Calculations on orthorhombic Na2W2O7 (Cmce, no. 64) with r2SCAN0 yield a theoretical Eg^dir of 6.68 eV.
In experiments on Nd4InSbS9 (P43212), a = 10.072, c = 27.829 Å (293 K, diffraction). Calculations on tetragonal Nd4InSbS9 (P43212, no. 96) with PBE+D3 yield a unit-cell parameter a of 10.061 Å and a c-axis lattice parameter of 27.819 Å.
Measurements on LiInS2 (Pna21) find a band gap of 3.57 eV (orthorhombic). Calculations on LiInS2 (Pna21) (on the r2SCAN structure) with PBE0 yield a theoretical Eg^dir of 4.00 eV.
With r2SCANh, we obtain for alpha-FeP4 a formation energy of -0.30 eV atom⁻¹.